Simulation summary

- W5S6Se4 in Cm, -0.8% biaxial strain in the (001) plane: PET-OMat-S+D3(BJ) (machine-learned potential) volume per atom 18 Å³/atom
- Sn4NiAu3 in Pmma: MACE-MPA-0 (machine-learned potential) volume per atom 22 Å³/atom
- ZrHf3O8 in Amm2, +0.8% uniaxial strain along [100]: GGA-PBEsol volume per atom 11 Å³/atom
- TiHfO4 in P-4m2: SevenNet-l3i5 (machine-learned potential) volume per atom 11 Å³/atom
- Ti2ZrBa3O9 in Pmm2, -1% uniaxial strain along [001]: GGA-PBEsol volume per atom 13 Å³/atom
- W3GeSi5 in Fmm2, +3% biaxial strain in the (001) plane: GGA-PBEsol volume per atom 14 Å³/atom
- W3Ta5 in P2/m: PET-MAD-S 1.6 (machine-learned potential) volume per atom 17 Å³/atom
- Ga3PAs2 in Cm, Cm order: GFN1-xTB (tight binding) volume per atom 23 Å³/atom
- half-Heusler PdScSb in F-43m: r²SCAN volume per atom 21 Å³/atom
- GeTi3O8 in P312, -1.5% uniaxial strain along [0001]: r²SCAN volume per atom 23 Å³/atom
- PtNi2 in P2/m, +1% biaxial strain in the (001) plane: PET-OMat-S (machine-learned potential) volume per atom 13 Å³/atom
- gray As: PBE+D3(BJ) volume per atom 21 Å³/atom [measured: volume = 21.30 Å³/atom (4 K, diffraction)]
- MoSnS4 in P-6m2, at 0.5 GPa: PBE+D3(BJ) volume per atom 19 Å³/atom
- Sr2InTaO6 in C2/m: GGA-PBEsol volume per atom 13 Å³/atom [measured: volume = 13.61 Å³/atom (diffraction)]
- TiHfSe4 in C2/m, -0.75% biaxial strain in the (001) plane: PBE+D3(BJ) volume per atom 22 Å³/atom
- AlGa3O6 in Cm, at 4 GPa: GFN1-xTB (tight binding) volume per atom 11 Å³/atom
- LiBr in F-43m: PET-OMAD-S+D3(BJ) (machine-learned potential) volume per atom 23 Å³/atom [measured: LiBr (Fm-3m): volume = 20.81 Å³/atom (diffraction)]
- TiNbCN in P4/mmm: MACE-MPA-0 (machine-learned potential) volume per atom 10 Å³/atom
- Y2Mn2S7 in Fd-3m, no spin: GGA-PBEsol volume per atom 18 Å³/atom
- Sr2HfGeO6 in Fm-3m, at 5 GPa: GGA-PBE volume per atom 12 Å³/atom
- Sr2SeSO2 in Cc, +1% biaxial strain in the (001) plane: PBE+D4 volume per atom 22 Å³/atom
- Ti2CaBaO6 in I-42m: MACE-MPA-0 (machine-learned potential) volume per atom 12 Å³/atom
- TiZrO4 in Cmmm, -0.5% biaxial strain in the (001) plane: PET-OMAD-S+D3(BJ) (machine-learned potential) volume per atom 11 Å³/atom
- Al5P2As3 in R3m: rev-vdW-DF2 volume per atom 22 Å³/atom
- GeSi2 in C2/m: SevenNet-0 (machine-learned potential) volume per atom 21 Å³/atom
- Mo6PtAl in Pm-3, +2% uniaxial strain along [001]: SevenNet-0 (machine-learned potential) volume per atom 16 Å³/atom
- Ga2NP in P-6m2: r2SCAN+D3(BJ) volume per atom 20 Å³/atom
- Mn2K3Cl7 in I4/mmm: GGA-PBE volume per atom 27 Å³/atom
- Zn5Cd3 in Pmm2, at 3 GPa: GGA-PBEsol volume per atom 16 Å³/atom
- GaCuSSe in P3m1, -0.5% biaxial strain in the (11-20) plane: PET-OMat-S (machine-learned potential) volume per atom 21 Å³/atom
- SnWS2Se2 in P3m1: rev-vdW-DF2 volume per atom 22 Å³/atom
- BaTiO3 in Amm2, -2% biaxial strain in the (100) plane: rigid-ion Morse (force field) (remark: doubtful) volume per atom 13 Å³/atom [measured: unstrained BaTiO3 (Amm2): volume = 12.85 Å³/atom (diffraction)]